Crystal & Symmetry & Case & Functional & Remark & Result & lab value \\
\hline
Sc₂FeGa₈ & P4/mmm, tetragonal & - & r2SCAN & - & magnetic moment per atom 0.00 μB per atom & - \\
Sc₃Se & Cmcm, orthorhombic & (010) slab & r2SCAN & on the second side of (010), with the saddle 0.53 eV below the gas & NH₃ dissociation barrier starting from the gas-phase molecule at the r2SCAN level 0.00 eV & - \\
Zn₁₆Nb₇SbN₂₄ & Pm, monoclinic & - & r2SCANh & - & formation enthalpy -0.56 eV per atom & - \\
SrZn₂O₃ & Pmn2₁, orthorhombic & - & HSE06 & - & magnetic moment per atom 0.00 μB per atom & - \\
SrPt2Bi2 & P21/m & - & r2SCAN & - & bulk modulus 81 GPa & - \\
CaPb2O2Br2 & Pnma & - & optB86b-vdW & - & theoretical E_gap 2.78 eV & - \\
Fe11Os5 & P4/mmm & (201) surface & r2SCAN & - & surface energy per unit area 3.00 J m-2 & - \\
Zr2Pd & I4/mcm & - & r2SCAN+rVV10 & - & volume 19.9 Å³ per atom & Zr2Pd (I4/mmm): volume 19.87 Å³/atom (diffraction) \\
Ru₁₆O₄₅(NO₃) & P321, trigonal & spin-paired calculation & r2SCAN & - & theoretical E_gap 0.00 eV & - \\
BiS₂ & C2/m, monoclinic & - & HSE06 & - & theoretical E_gap 1.64 eV & band gap 1.1 eV (monoclinic high-pressure phase, powder, UV-Vis-NIR spectroscopy) \\
CaNi & Cmcm & - & r2SCAN & - & volume 21.8 Å³ per atom & - \\
CaGa₂Te₄ & Cccm, orthorhombic & (011) slab & r2SCAN+rVV10 & - & E_vac − E_VBM 5.75 eV & - \\
PrAg₃Te₃ & R-3, rhombohedral & (11-23) slab & r2SCAN & - & surface energy per unit area 0.25 J m-2 & - \\
TbGaI & P-3m1 & (0001) surface & r2SCAN+rVV10 & - & surface energy per unit area 0.12 J m-2 & - \\
Na₃AsSe₃ & P2₁3, cubic & - & HSE06 & - & theoretical lowest direct bandgap 2.88 eV & - \\
LaPdZn & Pnma & - & r2SCAN & - & magnetic moment per atom 0.00 μB per atom & - \\
HoTiGe & P4/nmm, tetragonal & (001) slab & r2SCAN & on (001), next to Ge and Ho & r2SCAN E_act for H₂_ads dissociation 0.45 eV; H₂ dissociation barrier starting from the gas-phase molecule at the r2SCAN level 0.36 eV; TS energy for H₂ bond scission calculated with the r2SCAN meta-GGA 0.36 eV & - \\
SnW₂O₈ & P2/c, monoclinic & - & HSE06 & - & magnetic moment per atom 0.00 μB per atom & - \\
LaCo₃Ga₂ & P6/mmm, hexagonal & - & r2SCAN & - & transport spin polarisation Pt (negative for minority spin) 0.00 %; lowest intraband plasma frequency over all polarization directions 1.71 eV; max. eigenvalue of the ωp tensor 2.33 eV; ρλ product 26.3 10⁻¹⁶ Ω m²; ρλ figure of merit along the optimum axis 17.5 10⁻¹⁶ Ω m²; resistivity × electron MFP, worst axis 35.1 10⁻¹⁶ Ω m² & - \\
W₄Mo & R-3m, rhombohedral & - & r2SCAN & - & bulk modulus 312 GPa & - \\
La5MgIn3 & P63/mcm & - & r2SCAN & - & maximum local magnetic moment 0.34 Bohr magnetons; saturation magnetisation μ_0M_s 0.00 T; absolute spin polarisation at the Fermi level 0.00 %; lowest energy among non-FM spin configurations, referenced to FM -12 meV per magnetic atom & - \\
RbSn₄O₈ & I4/m, tetragonal & - & r2SCAN & - & shear modulus μ 34 GPa; Young's modulus (Y) 92 GPa & - \\
Mg3Sb2 & P-3m1 & - & r2SCAN+rVV10 & - & mass per unit volume 4.05 g cm⁻³; formation energy ΔEcp relative to the most competing phases 7 meV per atom; E_coh 2.69 eV per atom & density 3.99 g/cm³ \\
HgZn₂Se₂S & Cmc2₁, orthorhombic & - & r2SCAN+rVV10 & - & shear modulus μ 24 GPa; Young's modulus (Y) 64 GPa & - \\
Sr₃In₂O₆ & I4/mmm, tetragonal & (101) slab & r2SCAN & - & E_vac − E_VBM 4.67 eV & - \\
Ta5Co & C2/m & (310) surface & r2SCAN & - & surface energy per unit area 2.65 J m-2 & - \\
Sc3Hf2N4 & C2/m & - & r2SCAN & - & volume 12.8 Å³ per atom & - \\
Mg₈Sn₇CAs₁₆ & I-4, tetragonal & - & HSEsol & - & formation enthalpy -0.26 eV per atom & - \\
cubic ZrW₂O₈ & P2₁3, cubic & - & r2SCAN+rVV10 & - & splitting between the lowest and next conduction bands at the conduction band minimum 0.02 eV; smallest energy separation to the next band among states near the valence band maximum 0.00 eV; lowest hole effective mass in any crystal direction 7.14 m_e; effective hole mass mh* along the direction of largest mass 7.14 m_e; splitting between the spin-up and spin-down valence band maxima 0.00 eV; energy separation between the highest and second-highest valence bands at the VBM k-point 0.00 eV & - \\
HfSnO₄ & P2/c, monoclinic & - & HSE06 & - & theoretical E_gap 5.26 eV & - \\
CeMn2Ge4O12 & P4/nbm & interstitial Ni & r2SCAN+U & - & volume occupied by a single inserted Ni atom 20.5 Å³; change in total magnetic moment of the cell on adding one Ni atom 4 Bohr magnetons & - \\
Au₂TiAl & Fm-3m, cubic & - & PBEsol & - & formation enthalpy -0.48 eV per atom & - \\